Crystal & Symmetry & Case & Theory & Remark & Result & measured \\
\hline
Co3Nb3Ge2Si & P-62m & - & PBE & - & calculated bandgap energy 0.00 eV & - \\
tetragonal Al3Zr & - & point defect Y_Zr, Y doping level: 12.5% & rev-vdW-DF2 & - & average DOS within approximately ±0.4 eV of the Fermi level 0.260 states/eV per atom & - \\
Al6WTi & P4/mmm & - & revTPSS & - & average DOS within approximately ±0.4 eV of the Fermi level 0.350 states/eV per atom & - \\
NiCu2 & Fm-3m & - & PBEsol & doubtful: it includes the strain energy of another functional's geometry & enthalpy of formation 0.50 eV/atom & - \\
AgCuCl2 & P3m1 & - & r2SCAN & - & calculated bandgap energy 0.76 eV & - \\
Sn2SSe3 & C2/m & - & PBE+D3(BJ) & - & a-axis length 24.75 Å; lattice parameter b 3.800 Å; lattice constant c 6.573 Å; mass per unit volume 5.641 g/cm³; mean nearest-neighbour distance 2.680 Å; lattice parameter β (conventional cell) 105.3 degrees & - \\
Hf2MgO5 & Cmcm & (001)-oriented surface, d_slab = 5.2 Å & HSE06@PBE & - & electron affinity (EA) 1.86 eV & - \\
Ni3PdSi4 & Pm & - & MACE-MPA-0 (machine-learned potential) & - & incompressibility 159 GPa & - \\
In4TeSeS2 & Pm & - & r2SCAN+D3(BJ) & - & avg. interlayer spacing 8.581 Å & - \\
Ge3SSeTe & Cm & (010)-oriented surface, d_slab = 10.0 Å & MS2 & - & electron affinity (EA) 4.34 eV & - \\
rutile SnO2 & - & (100)-oriented surface, d_slab = 4.8 Å & r2SCAN & - & calculated bandgap energy 2.32 eV & bulk SnO2 (rutile, P42/mnm): band gap = 3.5 eV \\
AgAu5 & - & (100)-cut slab, ~14 Å slab cut parallel to {111} of the cubic parent structure, with Zn occupying the outermost Au sites & PBE & - & workfunction 4.39 eV & - \\
half-Heusler SnAuY & - & (110)-oriented surface, d_slab = 11.7 Å & PBE & doubtful: it includes the strain energy of another functional's geometry & surface energy γ 1.23 J/m² & - \\
NbSSe & R3m & - & PBE & doubtful: it includes the strain energy of another functional's geometry & enthalpy of formation -0.90 eV/atom & - \\
RbAuI3 & C2/m & - & MACE-MPA-0 (machine-learned potential) & - & volume 44.2 Å³/atom & volume = 40.85 Å³/atom (295 K, diffraction) \\
Tl3NbSe4 & I-43m & - & PBE & - & a-axis length 8.025 Å; mass per unit volume 6.567 g/cm³; mean nearest-neighbour distance 2.739 Å; mean bond length at the Nb site for 4-fold coordination 2.416 Å & - \\
TiZr2HfN4 & Pmm2 & neutral point defect V_Zr (site 1 of 2), 32-atom host supercell & PBE & - & average DOS within approximately ±0.4 eV of the Fermi level 0.312 states/eV per atom & - \\
PdBa2O3 & Immm & (100)-oriented surface, d_slab = 7.7 Å & PBE & - & average DOS within approximately ±0.2 eV of the Fermi level 0.204 states/eV per atom & - \\
rock-salt BaTe & Fm-3m & neutral point defect V_Te, 32-atom host supercell & HSE06 & - & calculated maximum gap around the Fermi energy 1.176 eV; calculated gap between the highest occupied and lowest unoccupied levels 0.000 eV; total spin moment ms of the cell 2 μ_B; maximum site-projected spin moment 0.037 μ_B & - \\
CaTe2 & Pa-3 & - & SevenNet-0 (machine-learned potential) & - & volume 36.3 Å³/atom & - \\
VIr3 & I4/mmm & neutral Ir-on-V antisite, 32-atom cell & r2SCAN & - & average outward displacement of the defect's nearest neighbors 0.025 Å; maximum atomic displacement in the host lattice 0.032 Å & - \\
Pt2Sr & Fd-3m & point defect Zr_Sr, 1 of 8 replaced & PBE & - & a-axis length 7.834 Å; mean distance between the dopant and its 16 nearest neighbours 3.221 Å; change in average atomic volume -1.703 % & - \\
Al2In2PAs3 & Cm & (010)-oriented surface, d_slab = 10.2 Å & LDA & - & electron affinity (EA) 4.54 eV & - \\
InGaAlP3 & P3m1 & neutral Ga-on-P antisite (next to 1 Al and 3 Ga), 24-atom cell & PBE & - & calculated maximum gap around the Fermi energy 0.360 eV; calculated gap between the highest occupied and lowest unoccupied levels 0.000 eV & - \\